With r²SCAN, we obtain for C3CaGa in P6/mmm a formation energy from the elements of -0.3 eV per atom.
With r2SCAN+D4, we obtain for C2GaLiN4 in C2/m (remark: without LO-TO splitting) an ω_max(Γ) of 2141 cm^-1.
Calculations on Ca2PbO4 in Pbam with r2SCAN, averaged at 300 K yield an average hole effective mass of 2.282 m_0.
With r²SCAN, we obtain for indium monosulfide (InS) in Pnma a dn_avg/dP of 51.92 10⁻³ per GPa, a max. stress optical coefficient (SOC) of 27.75 per TPa, a max. AOFM for longitudinal acoustic waves of 142.65 10⁻¹⁵ s³/kg and a maximum Brillouin figure of merit n⁷p²/(ρv) of 2229.5 10⁻⁹ m² s/kg.
With r²SCAN, we obtain for Ca2Ag2SbAs in P3m1 a calculated direct gap Eg^dir of 0.16 eV.
With r²SCAN, we obtain for Li2NiSn2 in I41/amd an integrated solar absorptance A_sol of an optically flat surface of 37 %, a −Re(ε)/Im(ε) at a wavelength of 633 nm of 0.00, a reflectance at 633 nm of 38 %, a visible light transmission (VLT) at 10 nm film thickness of 37 %, a polarization-dependent reflectance difference (633 nm) of 6 points and an ωp,mid/ωp,max (principal values) of 1.
Calculations on Rb2PbF6 in P63mc with r²SCAN yield a theoretical density of 5.02 g cm⁻³, an energy above the lowest-energy combination of other phases of 18 meV atom⁻¹ and an atomization energy per atom of 3.68 eV per atom.
Calculations on AsO3Sb in Cc with rev-vdW-DF2 yield a theoretical density of 4.82 g cm⁻³ and an energy above the lowest-energy combination of other phases of 11 meV atom⁻¹.
With r2SCAN+rVV10, we obtain for HgKSb in P6_3/mmc a magnetic moment per atom of 0.0 Bohr magnetons per atom.
Calculations on MgPtSn in P6_3mc with r²SCAN yield a volume per atom of 20 Å³ per atom.
With r2SCAN, of the electrons alone, at long wavelengths, we obtain for AsNaSn in P6_3mc a birefringence Δn of 0.613 and an optical refractive index of 3.191.
Calculations on Cl3Ge2Li in P-3m1 with r2SCAN+D4 yield a conduction-band effective mass of 0.08 m_0.
With r²SCAN, we obtain for ScBC in P63/mmc a formation energy from the elements of -0.7 eV per atom.
With r²SCAN, we obtain for HgNaO4P in Cmcm a theoretical density of 5.84 g cm⁻³, an energy above the lowest-energy combination of other phases of 37 meV atom⁻¹ and an atomization energy per atom of 4.18 eV per atom.
With r2SCAN with independent particles and HSE06's gap, we obtain for CaZnTi2O6 in P42/nmc an independent-particle electronic dielectric constant of 5.26, an Abbe no. of 18.0, a spread of the absorption onset energy E_onset between polarisations of 0.27 eV, a photovoltaic efficiency limit for an absorber thickness of 500 nm of 0.4 % and an optical absorption coefficient α at 589 nm of 0.00 per μm.
Calculations on Ac3Os in P-3m1 with GGA-PBEsol yield a formation energy from the elements of 0.2 eV per atom.
Calculations on BaCrF8 in P-1 with r2SCAN+rVV10 yield a formation energy from the elements of -2.8 eV per atom.
Calculations on B-Nb2O5 in C2/c with HSE yield a static k value of 35. When Nb2O5 (amorphous) is measured, the static permittivity is 41.4 (ac value).
Calculations on Cs3K2ThP3 in P-1 with HSE yield a calculated direct gap Eg^dir of 1.84 eV.
With r2SCAN, of the electrons alone, at long wavelengths, we obtain for Pb2HfS4 in Cmce a birefringence Δn of 0.196 and an optical refractive index of 3.134.
With phonons alone in r2SCAN, at 300 K, we obtain for KIr2P2 in I4/mmm an electron mean free path at 300 K of 12.3 nm.
With rev-vdW-DF2, we obtain for lead(IV) iodide (PbI4) in R-3m a theoretical density of 4.92 g cm⁻³ and an energy above the lowest-energy combination of other phases of 98 meV atom⁻¹.
With r²SCAN, we obtain for PbPtF8 in C2 a magnetic moment per atom of 0.0 Bohr magnetons per atom.
Calculations on CdGaInTe4 in I-4 with r2SCAN+rVV10 yield a volume per atom of 33 Å³ per atom.
With r2SCAN+rVV10, we obtain for tetragonal BiOI in P4/nmm a static k value of 55.
Calculations on As6IrLi3 in R-3c with r2SCAN+D4 yield a magnetic moment per atom of 0.0 Bohr magnetons per atom.
With HSE, we obtain for dolomite-type barium titanium borate in R-3 a static k value of 16. When it is measured, the static permittivity is 11.5 (ceramic, at microwave frequency).
Calculations on H2Pd2RhSc in I4/mmm with r²SCAN yield a ρph(300 K) along the best-conducting direction (r2SCAN) of 17.06 μΩ-cm, a resistivity anisotropy ρ_max/ρ_min (r2SCAN) of 2.4, a phonon contribution to the resistivity at 77 K (Ziman formula, r2SCAN meta-GGA) of 3.68 μΩ-cm, a phonon-limited TCR at 300 K of 0.447 % per K, an electron transport lifetime τtr at 300 K (Drude model, r2SCAN) of 25.9 fs and a Drude plasma frequency calculated with r2SCAN of 2.60 eV.
With r2SCAN, of the electrons alone, at long wavelengths, we obtain for cubic potassium hexafluorosilicate in Fm-3m an optical refractive index of 1.360 and a birefringence Δn of 0.000. As measured, K2SiF6 (Fm-3m) has a refractive index of 1.34 (at 589 nm).
Calculations on MgRu2Si2 in I4/mmm with r²SCAN yield a magnetic moment per atom of 0.0 Bohr magnetons per atom.
Calculations on F6GaLi2Na in R3 with r²SCAN yield a theoretical density of 3.49 g cm⁻³, an energy above the lowest-energy combination of other phases of 29 meV atom⁻¹ and an atomization energy per atom of 4.28 eV per atom.
With r2SCAN+D4, we obtain for ClF2NO2 in P-1 a theoretical density of 2.04 g cm⁻³.